First-principles data

crystal, space group, case, measured, theory, remark, result
shandite-type Ni₃Sn₂S₂, "R3̄m, #166", pressurized to 5 GPa, Ni3Sn2S2 (R-3m) at ambient pressure: volume = 16.19 Å³/atom (diffraction), MACE-MPA-0 (machine-learned potential), -, mean atomic volume 15.6 Å³ per atom
YLuAl₂O₆, "P3̄m1, #164", biaxially strained by +1.6% in the (0001) plane, -, DFT (PBE), doubtful, electron effective mass m* 0.29 m0
WMo₅N₆, "C2/m, #12", "uniaxial ε_[010] = +2%, ε⊥ = 0", -, PET-OMAD-S (machine-learned potential), -, E(ε) − E(0) 5.963 meV per atom; applied uniaxial stress (σ > 0 for tension) 9.598 GPa
Ti₃N₂P₂, "P2₁/m, #11", -, -, DFT (PBEsol), without LO-TO splitting, maximum zone-center phonon frequency (no LO-TO splitting) 763 cm-1
CoNi₂Cu, "P6̄m2, #187", -, -, PET-OMat-S (machine-learned potential), without LO-TO splitting, maximum zone-center phonon frequency (no LO-TO splitting) 292 cm-1
K₅NaSe₃, "P6̄2m, #189", pressurized to 3 GPa, -, HSE06@PBE, -, computed energy band gap 1.99 eV
Sr₃TiMoO₇, "I4mm, #107", biaxially strained by +3% in the (100) plane, -, optB88-vdW, -, computed energy band gap 0.00 eV
ordered In₀.₂Ga₀.₈P, "R3m, #160", pressurized to 1 GPa, -, GFN1-xTB (tight binding), -, mean atomic volume 22.7 Å³ per atom
zinc-blende InP, F-43m, -2% uniaxial strain along [110], -, PET-OMat-S (machine-learned potential), -, E(ε) − E(0) 2.815 meV per atom; applied uniaxial stress (σ > 0 for tension) -1.716 GPa
BaPbSn₂O₆, "Amm2, #38", -, -, MACE-MPA-0 (machine-learned potential), without LO-TO splitting, maximum zone-center phonon frequency (no LO-TO splitting) 631 cm-1
ordered Ge₁.₅Si₁.₅N₄, "P6̄, #174", biaxially strained by +1.5% in the (0001) plane, -, GLLB-SC, -, electron effective mass m* 0.34 m0
GaAlN2, R-3m, at 3 GPa, -, HSE06@PBE, -, computed energy band gap 3.73 eV
CuBiNH, R3m, -, -, vdW-DF, -, mean atomic volume 16.0 Å³ per atom
rock-salt CsBr, "Fm3̄m, #225", pressurized to 2 GPa, CsBr (Pm-3m) at ambient pressure: highest zone-centre phonon = 76.39 cm⁻¹ (measured phonon dispersion), DFT (PBE), without LO-TO splitting, maximum zone-center phonon frequency (no LO-TO splitting) 89 cm-1
TiV₂NbO₈, "Cmmm, #65", -, -, DFT (PBE), -, N(E) within ~0.4 eV of EF 0.421 states/eV per atom; spin polarization near EF 91.28 %; max. atomic spin moment ms 1.500 μB
Hf3Nb2WN6, Cmmm, -, -, PET-OMat-S (machine-learned potential), -, mean atomic volume 11.2 Å³ per atom
ordered AlP₀.₂₅As₀.₇₅, "Pm, #6", using the Ga₄PAs₃ cell parameters, -, TPSS, -, computed lowest direct band-gap energy E_dir 1.847 eV
hcp Ni, P63/mmc, -, "Ni (Fm-3m): ordered moment = 0.62 μB (for Ni, neutron scattering)", LAK, -, N(E) within ~0.2 eV of EF 1.050 states/eV per atom; mean Fermi speed 3.440 10⁵ m/s; spin polarization near EF -76.41 %; max. atomic spin moment ms 0.764 μB
ordered Mg₀.₅Zn₀.₅O, "Cm, #8", biaxially strained by -1% in the (010) plane, -, DFT (PBEsol), -, maximum distance from O to its first-shell neighbors 1.987 Å; strain perpendicular to the (010) plane 1.099 %
Pb₂ZrTaO₆, "P4/mmm, #123", -, -, SevenNet-l3i5 (machine-learned potential), -, mean atomic volume 14.3 Å³ per atom
Ir6Li6Zn2SnGe, Fmm2, -, -, DFT (PBE), doubtful: it includes the strain energy of another functional's geometry, heat of formation -0.20 eV atom⁻¹
ordered PbZr₀.₅Ti₀.₅O₃, "P4mm, #99", -, -, HSEsol, -, computed energy band gap 3.40 eV
V₃InO₆, "R3, #146", spins antiparallel between neighbouring (101̄0) planes, -, DFT (PBE), -, magnetic moment per atom 0.00 μB/atom
LaYAl2O6, P4/mmm, -, -, SevenNet-0 (machine-learned potential), -, K0 193 GPa
ScVAs₂Br₂, "Pm, #6", -, -, PBE+D3(BJ), doubtful, electron effective mass m* 2.04 m0
ordered Cd₀.₅Hg₀.₅Se₀.₅Te₀.₅, "R3m, #160", "uniaxial ε_[0001] = +1%, ε⊥ = 0", -, DFT (PBEsol), -, nearest-neighbor distance averaged over all atoms 2.696 Å; distance from selenium to the closest atom in its first coordination shell 2.642 Å; maximum distance from Se to its first-shell neighbors 2.714 Å
NaCrO₂, "C2/m, #12", biaxially strained by +1.5% in the (001) plane, -, DFT (PBEsol), -, maximum distance from Na to its first-shell neighbors 2.358 Å; strain perpendicular to the (001) plane -0.908 %
TaWN₂, "P3m1, #156", biaxially strained by +1% in the (112̄0) plane, -, DFT (PBE), -, strain perpendicular to the (112̄0) plane -1.404 %
In4Se3S, R3m, -0.8% biaxial strain in the (0001) plane, -, hybrid DFT (HSE06), -, computed energy band gap 0.92 eV
Sr₂TiPbO₆, "Fm3̄m, #225", -, -, DFT (PBEsol), -, Poisson's ratio (Hill) 0.292; polycrystalline longitudinal elastic wave velocity vl 6.195 km s⁻¹; transverse elastic wave velocity in the polycrystal 3.359 km s⁻¹; Debye characteristic temperature from elastic data 470.3 K
zinc-blende CuO, -, -, "CuO (monoclinic tenorite, C2/c): highest zone-centre phonon = 633.5 cm⁻¹ (powder, in situ Raman)", PET-MAD-S 1.6 (machine-learned potential), without LO-TO splitting, maximum zone-center phonon frequency (no LO-TO splitting) 297 cm-1
FeIrPt₂, "Fm3̄m, #225", -, -, DFT (LDA), -, magnetic moment per atom 0.78 μB/atom